tetragonal Cd2AsI (I-42d), at 3 GPa / CAM-B3LYP (remark: without LO-TO splitting) / highest phonon wavenumber at q = 0 (without LO–TO splitting) 270 cm⁻¹
trigonal SnGe7C4 (P3m1) / PBEsol+SOC / DOS near EF (about ±0.4 eV) 0.157 states/eV per atom
tetragonal Rh4NiAu (P4/mmm) / GGA-PBEsol / volume per atom 13.6 Å³ per atom
rhombohedral BaCrF6 (R-3) / MS-B86bl / DOS near EF (about ±0.2 eV) 1.004 states/eV per atom / spin polarization near EF 100 % / largest local spin magnetic moment μ_spin 1.961 μB
Mg2PbS3 (P-3m1), +1% biaxial strain in the (0001) plane / r²SCAN / lattice constant a 3.866 Å / c 9.596 Å / ρ_calc 4.707 g/cm3 / average nearest-neighbor distance ⟨dNN⟩ 2.694 Å / shortest S–neighbor distance in the first coordination shell 2.637 Å / maximum distance from S to its first-shell neighbors 2.949 Å
monoclinic Pt2AgAu (P2/m) / HISS / DOS near EF (about ±0.2 eV) 0.317 states/eV per atom / avg. Fermi velocity vF 9.359 10⁵ m/s
monoclinic TaWCN (Pm) / LDA / calculated band-gap energy 0.00 eV
orthorhombic NbW (Cmmm) / GGA-PBEsol / calculated band-gap energy 0.00 eV
monoclinic MgPb2SnTe4 (P2/m) / r²SCAN / volume per atom 32.1 Å³ per atom
monoclinic Ca4PBr5 (C2/m) / PET-OMat-S (machine-learned potential) / lowest Γ-point phonon frequency excluding acoustic modes (imaginary reported as negative) 44.67 cm⁻¹
monoclinic TaNbW2B2 (Pm) / r²SCAN / DOS near EF (about ±0.4 eV) 0.353 states/eV per atom / ω_max(Γ) of the simulation cell 743.6 cm⁻¹
trigonal NaLiBe2P2 (P-3m1) / GGA-PBEsol / hole eff. mass (directional harmonic avg.) 0.448 m_0 / G_VRH 42.98 GPa / Young's modulus E in the Hill approximation 102.4 GPa / elastic modulus C11 198.8 GPa / elastic modulus C12 45.56 GPa
monoclinic Bi2TlO4F (C2/m) / LDA / hole eff. mass (directional harmonic avg.) 1.018 m_0
triclinic Ba2Te2SeS (P1) / GGA-PBEsol (remark: doubtful: the gap is so narrow that the bands may be inverted) / hole eff. mass (directional harmonic avg.) 0.923 m_0
tetragonal LaZnGe (P4/nmm) / revTPSS / E_f -0.45 eV atom⁻¹
3R-zinc thioindate / DD-RSH-CAM / calculated band-gap energy 1.52 eV; vs measured: band gap = 2.86 eV (single crystal, optical absorption at room temperature)